Calculated properties

SnAu (Pm-3m) was studied in GGA-PBEsol, where its volume equals 21.1 Å³/atom. Experimentally, SnAu (P63/mmc) has a volume of 22.35 Å³/atom (diffraction).
Mn2CoNi3Au2N (Fmm2, no. 42) was studied in SevenNet-l3i5 (machine-learned potential) (remark: doubtful: it relaxed to a cell whose proportions differ from the given one's by over 8%), where its volume equals 12.5 Å³/atom.
Within GGA-PBEsol, ZrPd2Zn2 (P4/mbm, no. 127) is found to have a volume of 15.4 Å³/atom.
MoSiGe (P3212, no. 153) was studied in MACE-MPA-0 (machine-learned potential), where its volume equals 14.4 Å³/atom.
InAl3Ga2PAs5 (Cm) was studied in GFN1-xTB (tight binding), where its volume equals 22.8 Å³/atom.
Within GGA-PBEsol, ordered Hf0.25Zr0.75Sb0.5P0.5 (P3m1, no. 156) is found to have a volume of 20.5 Å³/atom.
Within PET-MAD-S 1.6 (machine-learned potential), Tl2HfSe3 (P21/m) is found to have a volume of 28.6 Å³/atom. Experimentally, it has a volume of 27.78 Å³/atom (296 K, diffraction).
Mn3Co2Ge3 (P63/mcm, no. 193) was studied in MACE-MPA-0 (machine-learned potential), where its volume equals 12.8 Å³/atom.